{"compound": "Ag2AlGaSe4", "space_group": "I-4", "method": "LDA", "volume [Å3/atom]": 23.6}
{"compound": "rock-salt CaO", "space_group": "Fm-3m", "method": "SCAN", "volume [Å3/atom]": 13.8, "measured": "volume = 13.92 Å³/atom (300 K, diffraction)"}
{"compound": "monoclinic In3Ga2P3As2", "space_group": "Cm, #8", "method": "PET-OMat-S (machine-learned potential)", "volume [Å3/atom]": 25.2}
{"compound": "vacancy-ordered double perovskite Cs2SnBr6", "method": "PET-OMat-S (machine-learned potential)", "volume [Å3/atom]": 39.8}
{"compound": "TiNbO4", "space_group": "Cmmm", "method": "r²SCAN", "volume [Å3/atom]": 11.1}
{"compound": "B20 CoSi", "method": "MACE-MPA-0 (machine-learned potential)", "volume [Å3/atom]": 10.7}
{"compound": "orthorhombic Pb4Te3Se", "space_group": "Pmmm, #47", "method": "GGA-PBEsol", "volume [Å3/atom]": 32.2}
{"compound": "CrMoN2", "space_group": "Pmm2", "method": "GGA-PBE", "remark": "doubtful", "volume [Å3/atom]": 9.2}
{"compound": "orthorhombic KLiAu2S2", "space_group": "Amm2, #38", "method": "GGA-PBE", "remark": "doubtful: the cell's symmetry or starting geometry may have kept it from a lower structure", "volume [Å3/atom]": 26.6}
{"compound": "tetragonal Ir2AlGa", "space_group": "P4/mmm, #123", "method": "GGA-PBEsol", "volume [Å3/atom]": 13.6}
{"compound": "hexagonal HfWN2", "space_group": "P-6, #174", "method": "GGA-PBEsol", "volume [Å3/atom]": 11.3}
{"compound": "tetragonal NaC", "space_group": "I41/acd, #142", "method": "GGA-PBE", "volume [Å3/atom]": 18.0, "measured": "volume = 18.12 Å³/atom (diffraction)"}
{"compound": "ZrN", "space_group": "P63/mmc", "method": "PET-OMat-S (machine-learned potential)", "volume [Å3/atom]": 12.6, "measured": "ZrN (Fm-3m): volume = 11.99 Å³/atom (diffraction)"}
{"compound": "rhombohedral CdCl2", "space_group": "R-3m, #166", "method": "PBE+D3(BJ)", "volume [Å3/atom]": 25.0, "measured": "volume = 24.94 Å³/atom (diffraction)"}
{"compound": "hexagonal IrCo3", "space_group": "P-6m2, #187", "method": "GGA-PBEsol", "volume [Å3/atom]": 11.6}
{"compound": "monoclinic In2ClI", "space_group": "C2/m, #12", "method": "GGA-PBEsol", "volume [Å3/atom]": 31.5}
{"compound": "monoclinic InAl3O6", "space_group": "Cm, #8", "method": "GGA-PBE", "volume [Å3/atom]": 10.9}
{"compound": "cubic RbAu", "space_group": "Pm-3m, #221", "method": "GGA-PBE", "volume [Å3/atom]": 36.9, "measured": "volume = 34.41 Å³/atom (293 K, diffraction)"}
{"compound": "cubic BaTiO3", "space_group": "Pm-3m", "method": "PET-MAD-S 1.6 (machine-learned potential)", "volume [Å3/atom]": 12.7, "measured": "volume = 13.14 Å³/atom (298 K, diffraction)"}
{"compound": "trigonal MgSiN2", "space_group": "P3m1, #156", "method": "MACE-MPA-0 (machine-learned potential)", "volume [Å3/atom]": 11.0}
{"compound": "2H-SnS2", "space_group": "P-3m1, #164", "method": "optB88-vdW", "volume [Å3/atom]": 23.5}
{"compound": "monoclinic HfZrS3Te", "space_group": "Cm, #8", "method": "PBE+D3(BJ)", "volume [Å3/atom]": 23.9}
{"compound": "orthorhombic Co", "space_group": "Cmcm, #63", "method": "MACE-MPA-0 (machine-learned potential)", "volume [Å3/atom]": 10.9, "measured": "Co (Fm-3m): volume = 11.13 Å³/atom (291 K, diffraction)"}
{"compound": "KSn3P3", "space_group": "Pnma", "method": "GGA-PBE", "volume [Å3/atom]": 29.5}
{"compound": "rhombohedral Ba3Al3SiGe2", "space_group": "R32, #155", "method": "GGA-PBE", "volume [Å3/atom]": 28.5}
{"compound": "monoclinic HfZrTi2Mo2N6", "space_group": "Pm, #6", "method": "MACE-MPA-0 (machine-learned potential)", "volume [Å3/atom]": 10.7}
{"compound": "tetragonal Sr2ZrTiO6", "space_group": "P4/m, #83", "method": "MACE-MPA-0+D3(BJ) (machine-learned potential)", "volume [Å3/atom]": 13.1}
{"compound": "trigonal SiGe3O8", "space_group": "P3m1, #156", "method": "SevenNet-0 (machine-learned potential)", "volume [Å3/atom]": 20.1}
{"compound": "MgTe", "space_group": "F-43m", "method": "GGA-PBE", "volume [Å3/atom]": 34.5, "measured": "MgTe (P63mc): volume = 32.42 Å³/atom (diffraction)"}
{"compound": "L11 NiCu", "space_group": "R-3m", "method": "SevenNet-0 (machine-learned potential)", "volume [Å3/atom]": 11.2}
{"compound": "monoclinic Hf6C5", "space_group": "C2/m, #12", "method": "GGA-PBEsol", "volume [Å3/atom]": 13.4}
{"compound": "orthorhombic Pd3RuPt2Si3", "space_group": "Amm2, #38", "method": "GGA-PBEsol", "volume [Å3/atom]": 14.1}